DFT results

cubic Ge(CO3)2 in Pa-3, No. 205 | r²SCAN | cell volume per atom 10.3 Å^3/atom
zinc-blende GaAs in F-43m | r²SCAN | cell volume per atom 22.7 Å^3/atom; vs expt.: volume = 22.59 Å³/atom (diffraction)
tetragonal ZrSiO4 in I4_1/amd, No. 141 | r²SCAN | Raman scattering efficiency of the strongest peak above 50 cm⁻¹ 101.3 10⁻⁹ per cm and steradian | total Raman dS/dΩ (non-LO modes with ω > 50 cm⁻¹) 309.2 10⁻⁹ per cm and steradian | area of the dominant Raman line normalised to that of the whole spectrum 33 % | highest Γ-point phonon frequency without LO–TO splitting 1011 1/cm; vs expt.: highest zone-centre phonon = 1008 cm⁻¹ (zircon, tetragonal, Raman spectroscopy)
ZrCuSiAs-type LaZnAsO | a thermal average over PBEsol's bands (fitted to HSE06's) | electron conductivity mass m*_c from the HSE06 band structure 0.253 m_0
(101)-oriented orthorhombic LaIrCu surface in Imma, No. 74 | r²SCAN | E_surf 1.26 J m⁻²
MgPt3Ga3 in R-3, (10-11) surface | r²SCAN | E_surf 1.31 J m⁻²
24R-SiC in R3m, No. 160 | r²SCAN | highest principal lattice thermal conductivity (LTC) at room temperature from an r2SCAN phonon BTE calculation 412.28 W/(m K)
Hg3SbBr2Cl in Pm | r²SCAN+rVV10 | lowest hole effective mass in any crystal direction 0.07 m_0 | effective hole mass m_h* along the direction of largest mass 3.59 m_0 | hole density-of-states effective mass 0.62 m_0 | splitting between the top two valence bands at the VBM 0.66 eV | smallest energy separation to the next band among states near the valence band maximum 0.57 eV | splitting between the spin-up and spin-down valence band maxima 0.00 eV
delafossite LuAgO2 in R-3m | r²SCANh | magnetic moment per atom 0.00 μB/atom
L10 MnPt | r²SCAN+DMFT at 600 K with a fixed double counting, paramagnetic, from the conductivity under 0.5 eV | DMFT plasma energy from the partial conductivity sum rule with a cutoff of 0.5 eV 4.23 eV
monoclinic MgScAlO4 in P2_1/m, No. 11 | r²SCAN+rVV10 | G-modulus 80 GPa | tensile modulus 208 GPa
tetragonal Al2TeS2 in I4_1md, No. 109 | r²SCAN+rVV10 | maximum thickness-extensional electromechanical coupling k_t² 0.4 % | maximum longitudinal piezoelectric strain coefficient 3.38 pC/N | maximum longitudinal piezoelectric constant e_33 0.12 C/m² | maximum effective transverse piezoelectric coefficient e31,f 0.17 C/m² | piezoelectric voltage coefficient g_33 along the direction of its maximum 56.8 mV m/N | max. harvester FoM e31,f²/ε 0.5 GPa